Calculated properties

DFT (LDA) gives PdAg₆ (R-3m, #166) (P = 10 GPa) a density of states within about 0.2 eV of the Fermi level of 0.260 states/eV per atom.
DFT-PBEsol gives Co₃Ni (R-3m, #166) (+1.5% (0001) biaxial strain) a density of states within about 0.2 eV of the Fermi level of 1.113 states/eV per atom, a mean Fermi velocity of 2.979 10⁵ m/s, a spin polarisation near the Fermi level of -72.69 %, a largest spin moment on one atom of 1.741 μB, an energy relative to the unstrained cell of 6.567 meV/atom and a mean in-plane stress, positive in tension of 7.356 GPa.
rSCAN predicts that Hf₂MnRh (P4/mmm, #123) has a density of states within about 0.2 eV of the Fermi level of 0.260 states/eV per atom.
DFT-HSE06 predicts that Hf₅Mn₄Cu (P4/mmm, #123) (uniaxial [110] strain of +1.2%) has a density of states within about 0.2 eV of the Fermi level of 0.582 states/eV per atom, a spin polarisation near the Fermi level of -41.58 % and a largest spin moment on one atom of 3.421 μB.
DFT-r2SCAN predicts that YPd₅Te (P4/mmm, #123) has a density of states within about 0.2 eV of the Fermi level of 0.372 states/eV per atom.
MGGAC predicts that Ba2ScBiN6 (P4/mmm) (+1.6% uniaxial strain along [110]) has a density of states within about 0.2 eV of the Fermi level of 1.051 states/eV per atom.
DFT-r2SCAN gives TaNbPd6 (P-6m2) (+2% biaxial strain in the (11-20) plane) a density of states within about 0.2 eV of the Fermi level of 0.483 states/eV per atom, an energy relative to the unstrained cell of 14.36 meV/atom and a mean in-plane stress, positive in tension of 7.411 GPa.
DFT-PBEsol gives TiPt₇ (I4/mmm, #139) (-0.5% (001) biaxial strain) a density of states within about 0.2 eV of the Fermi level of 0.932 states/eV per atom, an energy relative to the unstrained cell of 1.134 meV/atom and a mean in-plane stress, positive in tension of -1.816 GPa.
DFT-PBEsol predicts that RhCoNi₂Pt₂ (Cm, #8) has a density of states within about 0.2 eV of the Fermi level of 1.357 states/eV per atom, a spin polarisation near the Fermi level of -48.80 % and a largest spin moment on one atom of 1.988 μB.
DFT-r2SCAN predicts that HfAuAg₄ (F-43m, #216) has a density of states within about 0.2 eV of the Fermi level of 0.496 states/eV per atom.
r2SCAN+rVV10 gives Ni₃AgIn₄ (Im-3m, #229) a density of states within about 0.2 eV of the Fermi level of 0.362 states/eV per atom.
DFT-r2SCAN predicts that cubic perovskite BaFeO₃ (uniaxial [001] strain of -1.2%) has a density of states within about 0.2 eV of the Fermi level of 0.132 states/eV per atom, a spin polarisation near the Fermi level of 67.99 %, a largest spin moment on one atom of 3.449 μB, an energy relative to the unstrained cell of 0.922 meV/atom and a uniaxial stress, positive in tension of -2.103 GPa.
DFT-r2SCAN predicts that Ti₃Co₂RuSi₃ (Amm2, #38) (remark: doubtful: the average over energy may be far from the value at the Fermi level itself, and can even change the other way) has a density of states within about 0.2 eV of the Fermi level of 0.559 states/eV per atom.
AM05 gives V₂Rh₃Pt (Cmmm, #65) a density of states within about 0.2 eV of the Fermi level of 0.997 states/eV per atom.
DFT-HSE06 predicts that AlBPSb (Pm) (-2% biaxial strain in the (001) plane) (remark: doubtful: the k-mesh, or the interpolation on it, may be too coarse) has a density of states within about 0.2 eV of the Fermi level of 0.106 states/eV per atom.
WC gives NbMnSb (P4/nmm) a density of states within about 0.2 eV of the Fermi level of 0.838 states/eV per atom.
BLYP predicts that HfFeCd4 (F-43m) (remark: not the ground state) has a density of states within about 0.2 eV of the Fermi level of 0.666 states/eV per atom, a spin polarisation near the Fermi level of 13.43 % and a largest spin moment on one atom of 2.422 μB.
LDA+SOC predicts that PbTe2 (I4/mcm) has a density of states within about 0.2 eV of the Fermi level of 0.200 states/eV per atom.
optB88-vdW predicts that PbO₂ (I4₁/amd, #141) (+2% (100) biaxial strain) has a density of states within about 0.2 eV of the Fermi level of 0.598 states/eV per atom.
DFT-HSE06 gives BaPtPb₃ (I4mm, #107) (remark: doubtful) a density of states within about 0.2 eV of the Fermi level of 0.295 states/eV per atom.
WC gives HfFeGe (P6₃/mmc, #194) a density of states within about 0.2 eV of the Fermi level of 0.852 states/eV per atom, a spin polarisation near the Fermi level of -5.11 % and a largest spin moment on one atom of 0.516 μB.
DFT-r2SCAN predicts that TiMoTaC₃ (P3m1, #156) (uniaxial [0001] strain of -3%) has a density of states within about 0.2 eV of the Fermi level of 0.386 states/eV per atom, an energy relative to the unstrained cell of 13.73 meV/atom and a uniaxial stress, positive in tension of -13.75 GPa.
PBEsol+SOC predicts that Fe₃Sn (P6₃/mmc, #194) has a density of states within about 0.2 eV of the Fermi level of 0.657 states/eV per atom, a largest spin moment on one atom of 2.209 μB and a largest orbital moment on one atom, in size of 0.058 μB. Measurements on Fe3Sn (P63/mmc) find an ordered moment of 2.2 μB (for Fe, saturation magnetisation).
BLYP gives BaSrPt (P4/nmm, #129) a density of states within about 0.2 eV of the Fermi level of 0.486 states/eV per atom.